Calculated properties

At the DFT (PBEsol) level, TaNbC (P3m1) shows an incompressibility of 254 GPa.

At the DFT (PBEsol) level, B2 LaMg (Pm$\bar{3}$m) shows a cell volume per atom of 30 Å³ per atom. In experiments on it, the volume is 31.05 Å³/atom (diffraction).

At the r2SCAN meta-GGA level, fluorite TiO$_{2}$ (Fm$\bar{3}$m) shows a density of 4.789 g/cm3, a mean nearest-neighbour distance of 2.080 Å, a lattice parameter a of 4.803 Å and a shortest Ti nearest-neighbor distance of 2.080 Å. In the lab, TiO2 (α) shows a density of 4.14 g/cm³.

According to GLLB-SC, In2AlN3 (P-3m1) (-1.2% uniaxial strain along [0001]) has an electron band mass of 0.17 m_0.

According to PET-OMat-S (machine-learned potential), NbW$_{2}$CN$_{2}$ (P3m1) has a ΔH$_{f}$ of -0.5 eV atom⁻¹.

According to DFT (PBEsol), YAlN2 (P3m1) (+1.5% biaxial strain in the (0001) plane) has an isotropic aggregate V$_{S}$ of 3.213 km/s and an elastic-constant Debye temperature T$_{D}$ of 443.5 K.

According to rev-vdW-DF2, CaGe$_{2}$ (I4/mmm) has a theoretical band gap of 0.0 eV.

According to DFT-LDA, LiH (Fm-3m) (at 5 GPa) has an incompressibility of 57 GPa. As measured, LiH (Fm-3m) at ambient pressure has a bulk modulus of 35.3 GPa (polycrystal, 298 K, isothermal, 6Li isotope, Born-Mayer fit, static compression).

According to DFT (PBE), NaI (Fm$\bar{3}$m) has an incompressibility of 16 GPa. In the lab, it shows a bulk modulus of 15.1 GPa (NaCl structure, 298 K, adiabatic).

At the DFT (PBEsol) level, LiNa$_{2}$F$_{3}$ (Immm) shows an electron band mass of 0.62 m_0.

According to DFT-LDA, Na (P6$_{3}$/mmc) has a minimum optical phonon frequency ω$_{min}$ at the Γ point (imaginary modes negative) of 55.22 cm⁻¹.

According to PET-OMat-S (machine-learned potential), SnCd$_{2}$SSe$_{2}$ (I4mm) has a cell volume per atom of 24 Å³ per atom.

At the r2SCAN meta-GGA level, ZrHf$_{3}$N$_{4}$ (P$\bar{6}$m2) shows an elastic stiffness constant C$_{44}$ of 128.4 GPa, a Hill-averaged Poisson ratio of 0.241, a polycrystalline longitudinal sound velocity of 6.426 km/s, an isotropic aggregate V$_{S}$ of 3.751 km/s and an elastic-constant Debye temperature T$_{D}$ of 545.2 K.

According to SevenNet-0 (machine-learned potential), V$_{3}$Zr (Fm$\bar{3}$m) has an isotropic aggregate V$_{S}$ of 1.488 km/s and an elastic-constant Debye temperature T$_{D}$ of 201.3 K.

According to DFT (PBEsol), magnesite (MgCO$_{3}$) ((10$\bar{1}$0) in-plane biaxial strain of +1.6%) has a theoretical band gap of 4.9 eV.

According to LDA (VWN), cubic FeVSb (at 6 GPa) has a theoretical band gap of 0.3 eV.

According to LDA (VWN), 1T-SnS$_{2}$ (at 1 GPa) has a theoretical lowest direct bandgap of 1.356 eV. Experimentally, SnS2 (CdI2 type, P-3m1) at ambient pressure has a smallest direct gap of 2.88 eV (single crystal, forbidden direct transitions, optical absorption).

At the r2SCAN meta-GGA level, Nb$_{2}$Ta (I4/mmm) (at the lattice parameters of TaMo$_{2}$) shows an elastic stiffness constant C$_{13}$ of 202.6 GPa, an elastic stiffness constant C$_{33}$ of 371.0 GPa, an elastic stiffness constant C$_{44}$ of 42.44 GPa, an orientationally averaged unscreened plasma frequency of 9.001 eV, a Drude plasma frequency for light polarized in the basal plane of 9.326 eV and a c-axis Drude plasma frequency of 8.311 eV.

According to PET-OMAD-S (machine-learned potential), O3-RhNaO$_{2}$ has an elastic stiffness constant C$_{44}$ of 59.31 GPa, a Hill-averaged Poisson ratio of 0.270, a polycrystalline longitudinal sound velocity of 5.925 km/s, an isotropic aggregate V$_{S}$ of 3.326 km/s and an elastic-constant Debye temperature T$_{D}$ of 499.4 K.

At the PBEsol+D3 level, Zn$_{3}$STe$_{2}$ (I$\bar{4}$m2) shows a ΔH$_{f}$ of -0.4 eV atom⁻¹.

At the DFT (PBEsol) level, rutile GeO$_{2}$ (P4$_{2}$/mnm) shows an elastic stiffness constant C$_{44}$ of 142.0 GPa, an ω$_{max}$(Γ) of the simulation cell of 817.1 cm⁻¹, a Hill-averaged Poisson ratio of 0.258, a polycrystalline longitudinal sound velocity of 8.136 km/s, an isotropic aggregate V$_{S}$ of 4.649 km/s and an elastic-constant Debye temperature T$_{D}$ of 728.1 K. Measurements on it find a C44 of 161.5 GPa (single crystal, ultrasonics), a Poisson's ratio of 0.26 (tetragonal, isotropic average), a longitudinal speed of sound of 8.56 km/s (rutile, 293 K, Hill average of single-crystal elastic constants, ultrasonic pulse), a transverse speed of sound of 4.902 km/s (rutile, 293 K, Hill average of single-crystal elastic constants, ultrasonic pulse) and a Debye temperature of 870 K (tetragonal).

According to WC, omega-Ti has a density of states N(E) averaged over approximately E$_{F}$ ± 0.2 eV of 0.971 states/eV per atom and a Fermi velocity averaged over the Fermi surface of 2.299 10⁵ m/s.

According to DFT (PBEsol), K$_{8}$TeSe$_{3}$ (Pm$\bar{3}$m) has a static dielectric constant ε$_{0}$ of 6.

According to DFT (PBEsol), CuCaO$_{2}$ (P4/mmm) (at 5 GPa) has an electrical resistivity at 300 K of 5 μΩ-cm.